DFT-PBEsol predicts that SrPdCl$_{6}$ in R$\bar{3}$m, rhombohedral has a formation energy from the elements of -1.2 eV per atom.
rMS-RPBEl gives CoPtNi$_{6}$ in P$\bar{6}$m2, hexagonal a total magnetic moment per atom of 0.8 μB/atom.
r2SCAN+D3(BJ)+SOC gives Zr$_{6}$SiAs$_{2}$ in P$\bar{6}$2m, hexagonal a formation energy from the elements of -1.0 eV per atom.
DFT-r2SCAN predicts that Zr$_{2}$Pt$_{3}$ in I4/mmm, tetragonal has a V/N of 18 Å3/atom.
vdW-DF3-opt1 gives TlGaSTe in P3m1, trigonal (ε$_{biax}$ = +3% in the (0001) plane, all other strains zero) a mean density of states in a window of roughly ±0.2 eV centred on E$_{F}$ of 0.114 states/eV per atom, an E(ε) − E(0) of 10.16 meV per atom and a mean in-plane normal stress in the tension-positive convention of 1.963 GPa.
CHGNet 0.3.0 (machine-learned potential) predicts that Li$_{2}$CdSiS$_{2}$Se$_{2}$ in Cc, monoclinic ((001) in-plane biaxial strain of +1.5%) has a V/N of 23 Å3/atom.
OFR2 gives CrSi in Pm$\bar{3}$m, cubic a V/N of 12 Å3/atom. When CrSi (P213) is measured, the volume is 12.33 Å³/atom (diffraction).
DFT-PBEsol predicts that Eu$_{3}$TiPt$_{4}$ in P4/mmm, tetragonal has a formation energy from the elements of -0.9 eV per atom.
HSEsol predicts that TaRh3 in I4/mmm has a mean density of states in a window of roughly ±0.2 eV centred on E$_{F}$ of 0.520 states/eV per atom.
SevenNet-0 (machine-learned potential) gives ordered HgSe$_{0.8}$Te$_{0.2}$ in R3m, rhombohedral a formation energy from the elements of -0.2 eV per atom.
DFT-PBEsol gives ordered In$_{0.5}$Al$_{0.25}$Ga$_{0.25}$Se in P1, triclinic (ε$_{biax}$ = +1.6% in the (010) plane, all other strains zero) an average electron effective mass of 0.20 m_0.
DFT-r2SCAN predicts that YMn2O6 in P-31m has a total magnetic moment per atom of 0.6 μB/atom.
DFT-r2SCAN gives BaSnHf2O6 in Pmm2 a V/N of 14 Å3/atom.
rSCAN gives Ni$_{7}$Ge$_{2}$Si$_{2}$ in P3m1, trigonal (at a pressure of 9 GPa) a mean density of states in a window of roughly ±0.4 eV centred on E$_{F}$ of 0.470 states/eV per atom.
PET-OMat-S (machine-learned potential) predicts that Au6Sn5 in C2/c has an isotropic shear modulus μ (Hill approximation) of 12.31 GPa, a Young's modulus E in the Hill approximation of 34.92 GPa, a Poisson's ratio from the Hill-averaged bulk and shear moduli of 0.418, a polycrystalline P-wave velocity of 2.764 km s⁻¹, a S-wave velocity of the polycrystalline material of 1.036 km s⁻¹ and a Debye temperature from elastic wave velocities of 122.4 K.
DFT-PBEsol predicts that InAl3P4 in Amm2 (-1% biaxial strain in the (100) plane) has a V/N of 21 Å3/atom.
DFT-r2SCAN gives Sb4Ta2O11 in P-1 a V/N of 15 Å3/atom.
EAM (force field) gives FeCoNi$_{2}$ in I4/mmm, tetragonal ((001) in-plane biaxial strain of +1.2%) an E(ε) − E(0) of 1.170 meV per atom and a mean in-plane normal stress in the tension-positive convention of 1.302 GPa.
optB88-vdW predicts that MgGa$_{2}$S$_{4}$ in R3m, rhombohedral has a formation energy from the elements of -1.0 eV per atom.
DFT-r2SCAN gives Sc$_{4}$CAs$_{2}$ in I4/mmm, tetragonal a D$_{calc}$ of 4.343 g cm⁻³, an average nearest-neighbor distance of 2.361 Å, a unit-cell parameter a of 4.326 Å, a c-axis length of 13.96 Å and a mean distance between the arsenic site and the 9 closest atoms of 2.969 Å.
DFT-HSE06 gives double perovskite Ca$_{3}$WO$_{6}$ ((100) in-plane biaxial strain of +0.5%) a maximum distance from W to its first-shell neighbors of 1.933 Å and a (100) out-of-plane strain of -0.359 %.
TASK gives Al$_{2}$SeSCl$_{2}$ in Pm, monoclinic (remark: doubtful) a hole effective mass m$_{h}$* harmonically averaged over directions of 0.945 m_0.
PBEsol+SOC gives YRh$_{2}$P$_{2}$ in P4/nmm, tetragonal a mean density of states in a window of roughly ±0.2 eV centred on E$_{F}$ of 0.504 states/eV per atom.
optB88-vdW gives an isolated sheet of PtO$_{2}$ (at the lattice parameters of SnO$_{2}$) an average electron effective mass of 3.02 m_0.
DFT (LDA) gives MoCo$_{3}$ in I4/mmm, tetragonal a mean density of states in a window of roughly ±0.2 eV centred on E$_{F}$ of 1.181 states/eV per atom, an average band velocity magnitude at E$_{F}$ of 2.268 10⁵ m/s, a spin polarization P close to the Fermi level of -11.81 % and a highest spin moment of any atom of 0.756 μ_B.
DFT (LDA) gives Sc$_{2}$Ru$_{3}$Co in R$\bar{3}$m, rhombohedral (under uniaxial strain of -1% in the [0001] direction) a V/N of 15 Å3/atom.
DFT-r2SCAN gives TiZrCN in R3m, rhombohedral a unit-cell parameter a of 3.169 Å, a c-axis length of 15.50 Å, a D$_{calc}$ of 6.100 g cm⁻³ and an average nearest-neighbor distance of 2.214 Å.
MS-PBEl gives trigonal BaSi2 in P-3m1 (-1% uniaxial strain along [1-100]) a V/N of 26 Å3/atom. In experiments on unstrained BaSi2 (P-3m1), the volume is 25.20 Å³/atom (diffraction).
MACE-MPA-0 (machine-learned potential) gives Ir2AgRh3Ni2Al8 in Amm2 a V/N of 14 Å3/atom.
BEEF-vdW gives Co$_{5}$Al in P4/mmm, tetragonal a calculated band gap of 0.0 eV.
DFT-r2SCAN gives BaSr2Ti3O9 in P-3m1 (+1.6% biaxial strain in the (0001) plane) a unit-cell parameter a of 5.666 Å, a c-axis length of 6.764 Å, a D$_{calc}$ of 5.300 g cm⁻³, an average nearest-neighbor distance of 2.142 Å, a distance from barium to the closest atom in its first coordination shell of 2.814 Å and a maximum distance from Ba to its first-shell neighbors of 2.833 Å.
HSEsol gives Ca$_{2}$NiN$_{2}$ in I4/mmm, tetragonal a calculated band gap of 2.3 eV.